Computed values

- Mg2GeSiAs4 in I-4: PBEsol (remark: doubtful) average high-frequency dielectric constant 11.20, mean long-wavelength refractive index 3.347
- Pb₆S₅ in C2/m, +1% biaxial strain in the (001) plane: HSE06 volume 28.0 Å3/atom
- Rb₂CdGeS₄ in I-4, on the lattice of K2CdGeS4: DD-RSH-CAM calculated energy gap 4.35 eV
- body-centered cubic K, +2% biaxial strain in the (001) plane: LDA volume 59.4 Å3/atom [experimental value: unstrained K (Im-3m): volume = 75.62 Å³/atom (diffraction)]
- PbZn₅S₄Te₂ in Cm: PBEsol+D3 calculated E_g^dir 1.432 eV
- Ni₃Ag in C2/m: EAM (force field) volume 12.8 Å3/atom
- zircon-type YAsO4 in I41/amd: G0W0+BSE binding energy of the lowest zero-momentum exciton 0.828 eV, real part of the complex refractive index at 589 nm with excitonic effects 1.853
- Nb₂Ru in P4/mmm: GAM calculated energy gap 0.00 eV
- In₄PAsSb₂ in R3m, at 2 GPa: LDA volume 28.9 Å3/atom
- Cs₂K₂Mg₄SbP₃ in I4mm: LDA volume 27.4 Å3/atom
- La₂LiZnSi₂ in P-6m2, on the lattice of La2CuZnSi2: PBEsol (remark: doubtful: two programs disagree under PBEsol) ρ_0λ along c 27.28 10⁻¹⁶ Ω m²
- CdBr3 in C2: HSE06 (remark: doubtful: it relaxed to a cell whose proportions differ from the given one's by over 8%) volume 41.3 Å3/atom